Calculated properties

[LDA] lead dibromide (PbBr2) (P3m1, no. 156), neutral Pb interstitial, 36-atom cell, Br-rich (remark: doubtful: it includes the strain energy of another functional's geometry): E_f = 4.80 eV
[HSE] gallium sesquisulfide (Ga2S3) (Imm2, no. 44), (100) surface, 5.4 Å film: ionization potential (IP) = 6.83 eV
[HSE03] BrIKRb (P4/mmm, no. 123): calculated energy gap = 4.80 eV
[r2SCAN+D3(BJ)] BiSb3SeTe5 (P1, no. 1) (remark: doubtful: the gap is so narrow that the bands may be crossed or inverted): calculated energy gap = 0.11 eV
[PET-OMAD-S (machine-learned potential)] TiTaSi4 (F222), (110) surface, 6.2 Å film: surface energy σ = 2.62 J/m^2
[r²SCAN] LiMg2Pt (Fm-3m, no. 225): length of lattice vector a = 6.369 angstrom
[GGA-PBEsol] SiGe (Pm), neutral Li interstitial, 32-atom cell: calculated widest gap in the density of states around EF = 0.222 eV, calculated energy gap between occupied and unoccupied states = 0.000 eV; vs experimental value: Si0.5Ge0.5 (alloy, amorphous): optical gap = 1.45 eV (film, hydrogenated a-Si,Ge:H, about 50 at.% Ge, glow discharge, Tauc plot)
[GGA-PBEsol] InGaAsSb (R3m), neutral Sb-on-As antisite, 28-atom cell, from the pure elements: E_f = 0.42 eV
[GGA-PBEsol] CdMg2O4Zn (C2/m, no. 12): length of lattice vector a = 10.24 angstrom, b lattice parameter = 3.076 angstrom, c lattice constant = 5.367 angstrom, lattice angle β of the conventional cell = 99.88 °
[r²SCAN] rhodium dioxide (RhO2) (P4_2/mnm, no. 136), F substituting for O, 25% F: length of lattice vector a = 4.594 angstrom, c lattice constant = 3.097 angstrom, ⟨dNN⟩ (dopant site, 3-fold coordination) = 2.100 angstrom, atomic volume change ΔΩ/Ω0 = 4.831 %
[LDA] chalcopyrite copper indium diselenide (I-42d, no. 122), (110) surface, 6.2 Å film: calculated energy gap = 0.85 eV; vs experimental value: bulk CuInSe2 (I-42d): band gap = 1.03 eV
[GGA-PBEsol] zinc-blende GaBi (F-43m), (110) surface, 4.5 Å film: conduction band minimum below the vacuum level = 3.81 eV
[LDA] CaCdSe8Y4 (F-43m, no. 216) (remark: doubtful: it includes the strain energy of another functional's geometry): heat of formation = -1.68 eV atom⁻¹
[GGA-PBE] zirconium mononitride (ZrN) (P6_3/mmc, no. 194), (10-10) surface, 8.3 Å film: average nearest-neighbor distance ⟨dNN⟩ = 2.243 angstrom, film thickness (nucleus to nucleus) = 6.919 angstrom, closest atom–atom distance = 2.207 angstrom
[LDA] HfN2Zr (P-6m2, no. 187): length of lattice vector a = 3.122 angstrom, c lattice constant = 5.380 angstrom, ρ = 10.89 g/cc, average nearest-neighbor distance ⟨dNN⟩ = 2.243 angstrom, closest atom–atom distance = 2.237 angstrom
[GGA-PBE] Ga5AlN4P2 (P3m1), neutral Ga vacancy (site 1 of 5), 36-atom cell, from the pure elements: E_f = -0.12 eV
[revPBE] GaInO3 (R32, no. 155), N substituting for O (next to 2 Ga and 2 In), 16.7% N: net magnetic moment of the simulation cell (spin only) = 1 Bohr magnetons, max. atomic spin moment ms = 0.726 Bohr magnetons
[LDA] ReSSe3V, 2D sheet: mixing energy relative to isostructural VReS4 and VReSe4 sheets = 5.043 meV per atom
[PBE+D3(BJ)] Ga3SeTe2 (C2/m, no. 12), 2D sheet, 2 layers: calculated direct band gap = 1.350 eV; vs experimental value: Ga3SeTe2 (alloy, C2/m): band gap = 1.78 eV (nanostructure, room-temperature photoluminescence)
[PET-OMat-S (machine-learned potential)] CoFeNiPt (Pmmm, no. 47): bulk elastic modulus = 178 GPa
[GGA-PBEsol] C5MoSi4 (P3m1, no. 156): DOS near EF (about ±0.4 eV) = 0.234 states/eV per atom
[r²SCAN] Ge2C3 (R3m): calculated energy gap = 0.00 eV
[PBE+SOC] Br3ClCu4 (P-43m, no. 215): vL (polycrystal) = 3.509 km s⁻¹, isotropic aggregate VS = 1.565 km s⁻¹, Debye temperature derived from elastic moduli = 186.1 K
[GGA-PBE] tetragonal perovskite lead titanium oxide, Al substituting for Pb, 10% Al (remark: doubtful): net magnetic moment of the simulation cell (spin only) = 0.105 Bohr magnetons, max. atomic spin moment ms = 0.008 Bohr magnetons
[GGA-PBE] rutile hafnium dioxide (P4_2/mnm, no. 136), (001) surface, 6.4 Å film: calculated direct band gap = 4.222 eV; vs experimental value: bulk HfO2 (phase not stated): smallest direct gap = 5.9 eV
[r²SCAN] C2HfTa (P4/mmm, no. 123), B substituting for C (next to 2 Hf and 4 Ta), 1 in 16: DOS near EF (about ±0.4 eV) = 0.210 states/eV per atom
[MACE-MPA-0 (machine-learned potential)] HO3Zr2 (Pn-3m, no. 224): bulk elastic modulus = 218 GPa
[PBE+D3(BJ)] Hf3ZrSe8 (P-3m1), sheet, 1 layer: average nearest-neighbor distance ⟨dNN⟩ = 2.674 angstrom, distance between the outermost atomic planes = 3.173 angstrom, length of lattice vector a = 7.474 angstrom
[GGA-PBEsol] C14 Al2Hf (P6_3/mmc, no. 194): length of lattice vector a = 5.209 angstrom, c lattice constant = 8.640 angstrom; vs experimental value: a = 5.241, c = 8.674 Å (powder X-ray diffraction)
[PBE+D3(BJ)] alpha-beryllium chloride, Se substituting for Cl, 5% Se: net magnetic moment of the simulation cell (spin only) = 1.001 Bohr magnetons, max. atomic spin moment ms = 0.518 Bohr magnetons
[rVV10] orthorhombic palladium diselenide, neutral Cu interstitial, 24-atom cell: maximum displacement of a host atom from its unrelaxed position = 0.696 angstrom
[GGA-PBE] ZnSnO3 (C2/m): heat of formation = -1.50 eV atom⁻¹